In2Ga4ScAlO12 (P1) by GGA-PBEsol → mean electron effective mass 0.28 electron masses
cubic MoRu (Pm-3m), (110) surface, 11.0 Å thick film by GGA-PBEsol (remark: doubtful: it includes the strain energy of another functional's geometry) → surface energy 1.99 J/m²
rhombohedral HgZn4S5 (R3m), (11-20) surface, 3.8 Å thick film by PBEsol+D3(BJ) → theoretical smallest direct gap 2.704 eV
Ge2N2O (Imm2) by PBE+D3(BJ) → volume 13.9 Å³ per atom [measured: Ge2N2O (Cmc21): volume 13.68 Å³/atom (diffraction)]
rhombohedral MgCdSnSiO6 (R3), Va_Mg^0 defect, supercell size: 70 atoms by r²SCAN → net spin moment of the cell 2 μB, largest spin moment on one atom 0.120 μB
orthorhombic Si5C (Imm2) by GGA-PBEsol → density of states within about 0.2 eV of the Fermi level 0.078 states/eV per atom
ScAuSi (P-6m2), (11-20) surface, 4.2 Å film by GGA-PBEsol → work function 4.44 eV
titanium trisulfide, freestanding sheet by r2SCAN+D3(BJ)-ATM → ionization potential 5.57 eV
trigonal Sn4S3Se4Te (P3m1) by r2SCAN+D3(BJ) → density of states within about 0.4 eV of the Fermi level 0.112 states/eV per atom
ScBiSb2Se6, freestanding sheet by r²SCAN (remark: doubtful) → electron affinity 4.97 eV
BiSbTe3, Pb_Sb defect in a sheet, in-plane strain εxx = εyy = +3%, 25% Pb by GGA-PBEsol → work function 5.27 eV
rhombohedral MgZnSe2 (R-3m) by r²SCAN → lattice constant a 3.816 Å, lattice constant c 18.68 Å
B2 cobalt aluminide by PET-OMat-S (machine-learned potential) → volume 11.6 Å³ per atom
HfS2, I substituting for S in a sheet, 1 in 24 by DFT-LDA (remark: doubtful: it includes the strain energy of another functional's geometry) → substitution energy 0.41 eV
CoAgSb2 (P-3m1), (10-10) surface, 7.0 Å film by SevenNet-0 (machine-learned potential) → surface energy 0.56 J/m²
Ca2P (R-3m) by GGA-PBE → lattice constant a 4.217 Å, lattice constant c 20.33 Å, density 1.768 g/cm³, mean distance to the nearest neighbour 2.836 Å, shortest distance between two atoms 2.836 Å
orthorhombic NaAgGa2Br8 (Amm2) by PBE+D3(BJ) (remark: doubtful: the cell and its end members may not have kept one structure) → energy of mixing from NaGaBr4 and AgGaBr4 in the Cmcm structure 3.460 meV/atom
hcp cobalt, (10-10) surface, 8.6 Å thick film by MEAM (force field) → surface energy 2.12 J/m² [measured: Co (β (HCP), P63/mmc): mean surface energy 2.1 J/m²]
Pb2SnSe3 (I4/mmm), (100) surface, 4.3 Å film by r2SCAN+rVV10 → electron affinity 3.36 eV
rhombohedral ScAlIn2O6 (R3) by r²SCAN → hole mass (harmonic mean over directions) 1.603 m_e
SrCu2As2 (I4/mmm), Zn substituting for Cu, 1 in 10 by r²SCAN → density of states within about 0.4 eV of the Fermi level 0.371 states/eV per atom
monoclinic GaAl2N3 (Cm), Ge_Al defect (site 2 of 4), 1 of 8 replaced by GGA-PBE → theoretical widest gap near the Fermi level 2.503 eV, theoretical gap between filled and empty levels 0.000 eV [measured: GaAl2N3 (alloy, P63mc): band gap 4.87 eV (film, optical transmittance and reflectance)]
trigonal InGaAlSb3 (P3m1), (11-20) surface, 4.4 Å thick film by PBE+D3 → theoretical smallest direct gap 1.386 eV
CoNiGeSi (Pmm2), (110) surface, 8.9 Å film by PET-OMat-S (machine-learned potential) (remark: doubtful) → surface energy 0.94 J/m²